{"formula": "Co2NiGa3", "sg": "P-3m1", "xc": "DFT-PBE", "calculated band gap [eV]": 0.00}
{"formula": "InGaS3", "sg": "Cmc21", "xc": "hybrid DFT (HSE06)", "calculated E_g^dir [eV]": 3.02, "density [g/cm^3]": 3.82, "energy above the convex hull of competing phases [meV/atom]": 9, "lab value": "InGaS3 (P61): band gap = 2.73 eV (imaging spectroscopic ellipsometry)"}
{"formula": "Na2ZnSi2O6", "sg": "Fdd2", "case": "ion: Mn2+", "xc": "r2SCAN+U, scaled to measurement", "E_em(Mn²⁺) from r²SCAN+U [eV]": 2.20}
{"formula": "charge-neutral OV centre with a single back-site carbon in 3C-SiC under an applied strain of (−2, −0.9, −2)%", "xc": "ΔSCF r2SCAN with transition dipole from the orbitals", "radiative lifetime [ns]": 26.2}
{"formula": "Ba3Ga3SiH", "sg": "Imm2", "xc": "r2SCAN+rVV10", "ΔE_f [eV atom⁻¹]": -0.51}
{"formula": "(103) iridium diboride surface", "sg": "I4/mmm", "xc": "r2SCAN+rVV10", "E_vac − E_F [eV]": 4.67}
{"formula": "YThBi4", "sg": "P4mm", "xc": "r2SCAN+rVV10", "calculated band gap [eV]": 0.00}
{"formula": "BiCuOSe", "sg": "P4/nmm", "case": "(102) surface", "xc": "the study of adsorption in HSE06 (starting from r2SCAN+rVV10's structures)", "energy of adsorption of CO from the Heyd–Scuseria–Ernzerhof (HSE06) functional [eV]": -0.53}